Simulation summary

[DFT-r2SCAN] MgCrPBr (space group Pmm2, no. 25): density of states within about 0.2 eV of the Fermi level = 0.381 states/eV per atom, mean Fermi velocity = 2.967 10⁵ m/s, spin polarisation near the Fermi level = 100 %, largest spin moment on one atom = 3.715 μB
[HSE06@PBE] YGa2AlN4 (space group Pm, no. 6), -2.4% isotropic strain within the (001) plane: computed band gap = 3.1 eV
[MACE-MPA-0 (machine-learned potential)] CdZnTe2 (space group R3m) (remark: without LO-TO splitting): highest zone-center phonon = 158 cm⁻¹
[PET-OMat-S (machine-learned potential)] CoPd (space group P-3m1, no. 164): volume = 13 Å³ per atom
[DFT-PBEsol] BaLaCo2O6 (space group P4/mmm, no. 123), +2% isotropic strain within the (001) plane (remark: doubtful): magnetic moment = 0.4 μB per atom; vs experimental value: unstrained Ba0.5La0.5CoO3 (P4/mmm): saturation moment per atom 0.4 μB (5 K, SQUID magnetometry)
[DFT-PBEsol] Al6P5As (space group P3m1, no. 156), +2% isotropic strain within the (0001) plane: energy relative to the unstrained cell = 9.051 meV/atom, mean in-plane stress, positive in tension = 3.445 GPa
[WC] Ge2ZrTiO6 (space group P4mm, no. 99) (remark: doubtful: it includes the strain energy of another functional's geometry): formation energy = -2.3 eV per atom
[DFT-r2SCAN] Nb2Mo3 (space group C2/m): shortest distance from Mo to its first shell of neighbours = 2.743 Å, longest distance from Mo to its first shell of neighbours = 2.789 Å
[DFT-HSE06] Ba2TiSnO6 (space group Amm2), +0.8% uniaxial strain along [100]: computed band gap = 3.7 eV
[PBE+U] LuBi2O4Cl (space group P4/mmm, no. 123): computed smallest direct gap = 1.601 eV
[PBE+D3(BJ)] InAlO3 (space group P63/mmc, no. 194): hole mass (harmonic mean over directions) = 1.462 m_e
[DFT-r2SCAN] TaHf5 (space group P-62m, no. 189): density of states within about 0.2 eV of the Fermi level = 1.012 states/eV per atom
[DFT (LDA)] Sn2Ge3Si3 (space group Pm, no. 6): volume = 24 Å³ per atom
[optB88-vdW] Co2NiSi6 (space group P-3m1, no. 164), +1.8% shear deformation between [1-100] and [11-20]: density of states within about 0.2 eV of the Fermi level = 0.250 states/eV per atom, energy relative to the unstrained cell = 0.956 meV/atom, shear stress = 1.326 GPa
[PET-OMat-S (machine-learned potential)] CoPdSi4 (space group P4/mmm, no. 123): bulk modulus = 132 GPa
[DFT (LDA)] MgIrAs2 (space group R3m, no. 160), under an applied pressure of 6 GPa: density of states within about 0.2 eV of the Fermi level = 0.503 states/eV per atom, mean Fermi velocity = 5.156 10⁵ m/s
[DFT-PBEsol] Heusler YbAu2In (remark: doubtful): density of states within about 0.2 eV of the Fermi level = 0.370 states/eV per atom, mean Fermi velocity = 10.05 10⁵ m/s
[DFT (LDA)] antiperovskite Cr3GaN (space group Pm-3m, no. 221): density of states within about 0.2 eV of the Fermi level = 1.004 states/eV per atom
[PBE+D3(BJ)] Al8Te4Se3S (space group P3m1): electron effective mass = 0.55 electron masses
[DFT (LDA)] LiBrF (space group I4/mmm): formation energy = -1.9 eV per atom
[DFT-PBE] MgZnO2 (space group R-3m, no. 166), R-3m-ordered, unlike-pair fraction 38%: energy relative to the R-3m order with 25% unlike pairs = -1.311 meV/atom
[DFT-PBEsol] PtPd (space group P4/mmm, no. 123), in the unit cell of FePd: mean distance to the nearest neighbour = 2.650 Å, mean distance from the Pt site to its 12 nearest neighbours = 2.657 Å
[GW (G₀W₀@PBE)] Ta2O5 (space group Cmmm, no. 65), Cmmm symmetry prior to relaxation: computed band gap = 3.4 eV; vs experimental value: Ta2O5 (phase not stated): band gap 4.0 eV (approximate)
[vdW-DF-cx] VC2 (space group P6/mmm, no. 191), in the unit cell of VB2: density of states within about 0.2 eV of the Fermi level = 0.679 states/eV per atom, largest spin moment on one atom = 0.000 μB
[DFT-PBEsol] Zn2HfSnO6 (space group R3, no. 146), +1.6% isotropic strain within the (11-20) plane (remark: doubtful): hole mass (harmonic mean over directions) = 3.863 m_e
[MACE-MPA-0 (machine-learned potential)] Sr2TiMnTe6 (space group P-3m1, no. 164): lowest optical phonon at the zone centre (negative if imaginary) = -37.98 cm⁻¹
[DFT-r2SCAN] SbI3, sheet, ε_biax = +0.8% in plane: lowest optical phonon at the zone centre (negative if imaginary) = 22.18 cm⁻¹
[r²SCAN+D3(BJ)-ATM] TiVO4 (space group I-4m2, no. 119), starting from the F222 structure: density of states within about 0.2 eV of the Fermi level = 0.549 states/eV per atom, spin polarisation near the Fermi level = 99.99 %, largest spin moment on one atom = 0.860 μB
[DFT-PBE] Sr2IrNiO6 (space group I4/m) (remark: doubtful): density of states within about 0.2 eV of the Fermi level = 0.246 states/eV per atom, spin polarisation near the Fermi level = 8.18 %
[DFT-r2SCAN] HfMn (space group Pm-3m) (remark: doubtful: the cell isn't fully relaxed): formation energy = 0.0 eV per atom
[RPBE+D3] InAlSb2 (space group P-4m2, no. 115), -2.25% isotropic strain within the (001) plane (remark: without LO-TO splitting): highest zone-center phonon = 318 cm⁻¹
[DFT-PBE] FeAu2Ni (space group P4/mmm): density of states within about 0.2 eV of the Fermi level = 0.749 states/eV per atom, mean Fermi velocity = 3.775 10⁵ m/s, spin polarisation near the Fermi level = -46.88 %, largest spin moment on one atom = 2.952 μB